First-principles data

Pd<sub>3</sub>Sn in Pmmn, no. 59; r2SCAN; mean atomic volume: 16.0 Å^3/atom; vs measured: Pd3Sn (Pm-3m): volume 15.71 Å³/atom (diffraction)
W<sub>2</sub>Mo in Cmcm, no. 63; r2SCAN (remark: without LO-TO splitting); maximum zone-center phonon frequency (no LO-TO splitting): 257 cm⁻¹
Zn4SSe3 in P3m1, -0.5% biaxial strain in the (0001) plane; RS-DDH; calculated VBM–CBM gap: 2.66 eV
LaIr2Al2B in P4/mmm; MS-PBEl; mean atomic volume: 16.8 Å^3/atom